Measurements on unstrained LiNbO3 (R-3) find a volume of 11.26 Å³/atom (diffraction).
Q: What does DFT-PBEsol give for ilmenite-type LiNbO3 (+1.2% biaxial strain in the (10-10) plane)?
A: The volume is 11.2 Å³ per atom.

Task: estimate the DFT-PBEsol result for BaSrNbTiO6 (space group P4mm) (+1.2% biaxial strain in the (001) plane).
Answer: volume 13.0 Å³ per atom